Simulation summary

Task: estimate the r²SCAN+rVV10 result for a (100)-oriented Ni$_{4}$Au$_{2}$Sn$_{7}$ surface (space group C2/m) (film thickness 6.6 Å).
Answer: calculated VBM–CBM gap 0.00 eV

Q: What does r²SCAN give for a (11-20)-oriented MgCd$_{4}$S$_{5}$ surface (space group R3m) (film thickness 4.1 Å)?
A: The calculated VBM–CBM gap is 2.74 eV.

Q: What does r²SCAN give for a (11-20)-oriented WC-type ruthenium monoboride surface (film thickness 5.7 Å)?
A: The calculated VBM–CBM gap is 0.00 eV.

Q: What does rVV10 give for Zr$_{3}$TiTe$_{12}$ (space group Cm)?
A: The calculated VBM–CBM gap is 0.00 eV.

Q: What does HSE give for a (100)-oriented Ag$_{4}$Al$_{5}$ surface (space group P-1) (film thickness 16.1 Å)?
A: The calculated VBM–CBM gap is 0.00 eV.

Q: What does GW (G0W0 from r²SCAN) give for the (11-20) surface of InAlSbAs (space group P3m1) (4.3 Å film)?
A: The calculated VBM–CBM gap is 3.02 eV.

Task: estimate the HSEsol result for a (001)-oriented MgHf$_{5}$Ir$_{6}$ surface (space group Immm) (film thickness 13.0 Å).
Answer: calculated VBM–CBM gap 0.00 eV

Task: estimate the optB88-vdW result for a (110)-oriented Ti$_{3}$Se$_{4}$ surface (space group C2/m) (film thickness 16.6 Å).
Answer: calculated VBM–CBM gap 0.00 eV
In the lab, bulk Ti3Se4 (C2/m) shows a band gap of 0 eV (metallic, no gap).

Q: What does HSE give for Ir$_{2}$Rh (space group I4$_{1}$/amd)?
A: The calculated VBM–CBM gap is 0.00 eV.

Q: What does revTPSS give for the (001) surface of GeSiO4 (space group P-421m) (5.6 Å film)?
A: The calculated VBM–CBM gap is 3.19 eV.

Task: estimate the r²SCAN result for orthorhombic yttrium nickelate perovskite.
Answer: calculated VBM–CBM gap 0.00 eV

Task: estimate the GGA-PBEsol result for La$_{2}$PtPdAsP (space group Cm).
Answer: calculated VBM–CBM gap 0.00 eV